DFT results

MoO2Br2, Cl substituting for O (site 2 of 2) in a sheet, 25% Cl
functional: DFT (PBEsol)
ionization potential: 5.71 eV

Sc2FeO3S [P-6m2, No. 187]
functional: DFT (PBEsol)
lattice parameter a: 3.319 Å
c: 10.48 Å

MgZn2Cd3O6 [C2, No. 5]
functional: DFT (PBEsol)
D_calc: 5.855 g/cm³
mean NN distance: 2.035 Å
lattice parameter a: 10.91 Å
unit-cell edge length b: 4.759 Å
c: 6.839 Å
β (conventional cell): 110.0 deg

rhombohedral GeSe [R3m], sheet, 1 layer
functional: rSCAN
remark: doubtful
electron affinity: 3.35 eV
measured: GeSe (Pnma): electron affinity 4.27 eV (ionisation energy less the band gap)

GaAl4As5 [Imm2, No. 44], neutral vacancy on the arsenic sublattice (VAs) (next to 2 Al and 2 Ga), relative to the pure elements, supercell of 30 atoms
functional: PW91
remark: doubtful: it includes the strain energy of another functional's geometry
E_form: 3.44 eV

FeSi-type ruthenium monosilicide(001) surface [P213, No. 198], 7.1 Å thin film
functional: rSCAN
E_vac − EF: 4.79 eV

α-tin monosulfide, sheet, 3 monolayers
functional: r2SCAN meta-GGA
ionization potential: 4.49 eV
measured: SnS (Pnma): ionisation energy 4.71 eV (single crystal, 300 K, XPS)

GeSi2N4 [Pm, No. 6], neutral vacancy on the nitrogen sublattice (VN) (site 2 of 8), relative to the pure elements, supercell of 28 atoms
functional: PET-OMat-S (machine-learned potential)
E_form: 3.64 eV

Sn4S5Se3 [P3m1, No. 156], selenium-site bromine (BrSe) (site 3 of 3), 11.1% Br-doped
functional: PBE+D3(BJ)
lattice parameter a: 3.734 Å
c: 23.60 Å
mean distance between the dopant and its 3 nearest neighbours: 2.890 Å
relative variation of the volume per atom: 0.514 %

WMoB4 [P-3m1, No. 164]
functional: DFT (PBEsol)
lattice parameter a: 3.000 Å
c: 13.91 Å

ScAlN2 [R3m], (11-20) surface, 8.2 Å film
functional: DFT (PBE)
surface formation energy: 1.39 J/m^2

Li2GaPTe, (110) film, about 10 Å thick (on the ordered crystal's own axes), with Cu for the outermost Li
functional: DFT (PBEsol)
mean NN distance: 2.441 Å
distance between the outermost atomic planes: 7.830 Å
separation between a replacement atom and the closest atom in the rest of the thin film: 2.284 Å

AgGaSeTe(11-20) surface [P3m1, No. 156], 9.6 Å thin film
functional: DFT (PBEsol)
electron affinity: 4.48 eV

Y2ScInN4(010) surface [Cm, No. 8], 5.1 Å thin film
functional: DFT (PBE)
mean NN distance: 2.200 Å
z_max − z_min of the slab's atomic positions: 3.446 Å
shortest nearest-neighbor distance: 1.977 Å

magnesium orthostannate (Mg2SnO4) [Pbam, No. 55], (010) surface plane, 9.8 Å thin film
functional: DFT (PBE)
ionization potential: 6.80 eV

Mg2SSe [R3m, No. 160], neutral interstitial hydrogen atom (H_i), relative to the pure elements, supercell of 32 atoms
functional: DFT-LDA
remark: doubtful: it includes the strain energy of another functional's geometry
E_form: 1.86 eV

CdZn5 [P-6m2, No. 187], neutral vacancy on the cadmium sublattice (VCd), in the cadmium-rich limit, using a cell of 24 atoms
functional: r2SCAN meta-GGA
E_form: -0.22 eV

alpha-germanium nitride, nitrogen-site oxygen (ON) (site 3 of 4), 1 out of 16
functional: DFT (PBE)
remark: doubtful: it includes the strain energy of another functional's geometry
ΔE_sub: -0.52 eV

fluorite-type titanium hydride(111) surface, 7.7 Å thin film
functional: DFT (PBEsol)
remark: doubtful: it includes the strain energy of another functional's geometry
surface formation energy: 1.58 J/m^2

C15 HfZn2, hafnium-site tantalum (TaHf), 25% Ta-doped
functional: r2SCAN meta-GGA
lattice parameter a: 7.219 Å
mean distance between the dopant and its 16 nearest neighbours: 3.010 Å
relative variation of the volume per atom: -2.350 %

NiAsP [Pca21, No. 29], neutral vacancy on the phosphorus sublattice (VP), relative to the pure elements, supercell of 24 atoms
functional: DFT (PBE)
remark: doubtful: it includes the strain energy of another functional's geometry
E_form: 1.72 eV

strontium tellurite (SrTeO3) [P21/m, No. 11]
functional: SevenNet-0+D3(BJ) (machine-learned potential)
formation energy from the elements: -2.06 eV atom⁻¹

orthorhombic iron disulfide(010) surface, 8.1 Å thin film
functional: DFT (PBE)
remark: doubtful
mean NN distance: 2.184 Å
z_max − z_min of the slab's atomic positions: 6.772 Å
shortest nearest-neighbor distance: 2.119 Å

rock-salt hafnium carbide [Fm-3m, No. 225], neutral vacancy on the hafnium sublattice (VHf), in the hafnium-rich limit, using a cell of 32 atoms
functional: DFT (PBE)
remark: doubtful: it includes the strain energy of another functional's geometry
E_form: 8.91 eV

Ga2SeS [P63mc, No. 186], sheet, 4 monolayers
functional: LDA+SOC
computed band gap: 1.12 eV

InAl2P2As [Imm2, No. 44]
functional: DFT (PBEsol)
computed largest energy gap near the Fermi level: 1.133 eV
computed E_LUMO − E_HOMO: 1.133 eV

NiFe [R-3m], (10-10) surface, 5.0 Å film
functional: DFT (PBEsol)
N(E) within ~0.2 eV of EF: 1.090 states/eV per atom
spin polarisation near the Fermi level: -68.05 %
largest local spin magnetic moment μ_spin: 2.865 Bohr magnetons

Ba2CaZr3O9 [Amm2, No. 38]
functional: SevenNet-l3i5 (machine-learned potential)
cell volume per atom: 15.2 Å³/atom

CaF2-type cobalt disilicide(111) surface, 12.2 Å thin film
functional: DFT-LDA
E_vac − EF: 5.20 eV
measured: CoSi2 (Fm-3m): work function 4.77 eV (photoemission in ultrahigh vacuum)

CdZnSiO4 [I212121, No. 24], oxygen-site nitrogen (NO) (site 2 of 2), 1 out of 16
functional: DFT (PBEsol)
lattice parameter a: 6.696 Å
unit-cell edge length b: 7.114 Å
c: 7.405 Å
average nearest-neighbor distance at the doped site: 1.742 Å
relative variation of the volume per atom: 0.821 %

tungsten disulfide (WS2) [P63/mmc, No. 194], sheet, 1-layer
functional: DFT (PBE)
electron affinity: 3.60 eV
measured: WS2 (R3m): electron affinity 3.62 eV (film, 1 layer, inverse photoemission with UPS)

CdZn2S3(100) surface [I-4m2, No. 119], 3.9 Å thin film
functional: HSE06@PBE
ionization potential: 6.72 eV